First-principles data

According to DFT (PBEsol), TaNbMo₃ (Cm) has a calculated band gap E_g of 0.00 eV.
According to hybrid DFT (HSE06), AuSbO₂ (R-3m) (on the lattice of AuAlO2) has a calculated band gap E_g of 0.00 eV.
According to HSE06@PBE, InGaAlN₃ (P3m1) (-0.75% biaxial strain in the (0001) plane) has a calculated band gap E_g of 1.83 eV.
According to hybrid DFT (HSE06), Pb₃F₅I (Cmc2₁) (at 3 GPa) has a calculated band gap E_g of 4.15 eV.
At the MS2 level, ScNbSb₂Cl₂ (P-6m2) shows a calculated band gap E_g of 0.00 eV.
At the DFT-LDA level, TiO2 (P3121) shows a calculated band gap E_g of 3.42 eV. In the lab, TiO2 (phase not stated) shows a band gap of 3.03 eV (300 K).
According to DFT-LDA, PtNiSi (F-43m) (at 2.5 GPa) has a calculated band gap E_g of 0.00 eV. Experiment gives PtNiSi (P-62m) at ambient pressure a band gap of 0 eV (metallic, no gap).
According to rev-vdW-DF2, orthorhombic BaTiO₃ has a calculated band gap E_g of 2.18 eV. Measurements on BaTiO3 (perovskite, P4mm) find a band gap of 3.3 eV (approximate).
According to HSEsol, NiPS₃ (C2/m) has a calculated band gap E_g of 2.74 eV. As measured, it has a band gap of 1.6 eV (monoclinic, approximate).
At the DFT (PBE) level, TiVO₄ (I-4m2) (+1% biaxial strain in the (110) plane) shows a calculated band gap E_g of 0.00 eV.
According to PBE0, PbLi2Sn (Fm-3m) (+4.5% shear strain between [110] and [001]) has a calculated band gap E_g of 0.00 eV.
According to HSE06@PBE, AlB₃N₄ (Pmm2) (at 2 GPa) has a calculated band gap E_g of 3.66 eV.